Zr₃HfCN₃ (space group #38) by PET-MAD-S 1.6 (machine-learned potential) => Hill shear modulus 149.8 GPa, Young's modulus (Voigt–Reuss–Hill average) 365.1 GPa, Poisson's ratio νH in the Hill approximation 0.219, polycrystalline longitudinal elastic wave velocity vl 6.966 km/s, polycrystalline shear wave velocity 4.180 km/s, θD from elastic constants 597.1 K
GeB₂Se₄ (space group #97) by DFT (LDA) => mh* (harmonic average over directions) 0.352 m_e
LaAuOS (space group Cmme) by DFT-HSE06 => heat of formation -2.1 eV/atom
SrSnO₃ (space group #63), +0.8% uniaxial strain along [100] by HSE06+BSE => refractive index at λ = 589 nm from the Bethe–Salpeter equation 2.061
Pd₃Cu (space group #47) by DFT-PBEsol => B0 194 GPa
ThCdNAs (space group R-3m), +0.75% uniaxial strain along [11-20] by DFT-HSE06 => V/N 21 Å^3/atom
CaGeF₄ (space group #38) by PET-MAD-S 1.6 (machine-learned potential) (remark: without LO-TO splitting) => top zone-centre optical mode 392 cm-1
anti-Ruddlesden–Popper Ca₄Bi₂O by DFT-PBEsol => heat of formation -1.6 eV/atom
NaLi₂As (space group #225) by MS2 => effective mass of electrons 0.30 m_e
ordered Cd₀.₅Mg₀.₅S₀.₅Se₀.₅ (space group #8) by PBEsol+D3(BJ) (remark: doubtful: it includes the strain energy of another functional's geometry) => heat of formation -0.9 eV/atom
Ta3Pd2 (space group I4/mmm) by PET-MAD-S 1.6 (machine-learned potential) => lowest q = 0 optical phonon frequency ν_opt (minus sign if imaginary) 101.7 cm-1
B3 BeTe by GFN1-xTB (tight binding) (remark: without LO-TO splitting) => top zone-centre optical mode 629 cm-1 [observed: BeTe (F-43m): highest zone-centre phonon 461 cm⁻¹ (film, Raman scattering)]
InMnVCl₆ (space group #149) by rMGGAC => electronic density of states near the Fermi level (within about 0.2 eV) 0.586 states/eV per atom, spin polarization near the Fermi level 99.92 %, maximum local spin moment 4.496 μ_B
LuNi₂P₂ (space group #164) by DFT (LDA) => electronic density of states near the Fermi level (within about 0.2 eV) 0.763 states/eV per atom
HfMo₃S₅Te₃ (space group #156) by r2SCAN+D3(BJ) => electronic density of states near the Fermi level (within about 0.4 eV) 0.205 states/eV per atom, spin polarization near the Fermi level 26.30 %, maximum local spin moment 0.259 μ_B
TiSe2I2 (space group C2/m) by HSE06+D3 => V/N 31 Å^3/atom
cubic BaZrO₃ by rigid-ion Morse (force field) => ω_max(Γ) of the simulation cell 928.5 cm-1
ordered BaIn₀.₅Ga₁.₅ (space group #8) by PET-OMat-S (machine-learned potential) (remark: without LO-TO splitting) => top zone-centre optical mode 152 cm-1
Sr2Zn3Ge (space group Pmm2) by DFT-r2SCAN => mass density 4.915 g/cc, mean nearest-neighbour distance 2.794 Å, unit cell dimension a 4.306 Å, b lattice parameter 4.522 Å, unit cell dimension c 7.704 Å, average distance from the Zn site to its 3 nearest neighbors 2.536 Å
In₃Al₃NP₅ (space group #156) by PET-OMat-S (machine-learned potential) => V/N 22 Å^3/atom
RbK₂TlBr₄ (space group #10), +2.4% biaxial strain in the (001) plane by DFT-HSE06 => computed minimum direct band gap 4.693 eV
ZnSiAs₂ (space group #160), at 6 GPa by DFT-PBEsol (remark: without LO-TO splitting) => top zone-centre optical mode 455 cm-1
ordered Hg₀.₄Cd₀.₆S₀.₈Se₀.₂ (space group #160), +3% biaxial strain in the (0001) plane by DFT-PBEsol => V/N 26 Å^3/atom
Rb₅LiSOTe (space group #99) by DFT-r2SCAN => lowest q = 0 optical phonon frequency ν_opt (minus sign if imaginary) 34.87 cm-1, ε∞ (isotropic average) 2.966, long-wavelength refractive index n∞ averaged over polarisation directions 1.722
L21 VNi₂Al by DFT (LDA) => electronic density of states near the Fermi level (within about 0.2 eV) 0.965 states/eV per atom, Fermi-surface average of vF 2.284 10⁵ m/s
LiNbO3-type ZnTiO3 (space group R3c), -3% biaxial strain in the (0001) plane by DFT-r2SCAN => strain-induced change in total energy 23.92 meV atom⁻¹, avg. in-plane stress (+ = tension) -12.67 GPa
PbGe₂Te₃ (space group #8), +1% biaxial strain in the (001) plane by DFT (LDA) => strain-induced change in total energy 1.092 meV atom⁻¹, avg. in-plane stress (+ = tension) 0.649 GPa
TaCrSiC₃ (space group #156) by PET-OMat-S (machine-learned potential) => B0 159 GPa
AuMg₄ (space group #139) by DFT-r2SCAN => electronic density of states near the Fermi level (within about 0.2 eV) 0.329 states/eV per atom
K₂ZnCdSTe₂ (space group #8) by DFT-PBEsol => V/N 31 Å^3/atom
Sc2TeS (space group R3m), +2% biaxial strain in the (11-20) plane, other dimensions held by DFT-r2SCAN (remark: without LO-TO splitting) => top zone-centre optical mode 313 cm-1
KMg₂Cd₂As₃ (space group #166) by DFT-r2SCAN (remark: without LO-TO splitting) => top zone-centre optical mode 336 cm-1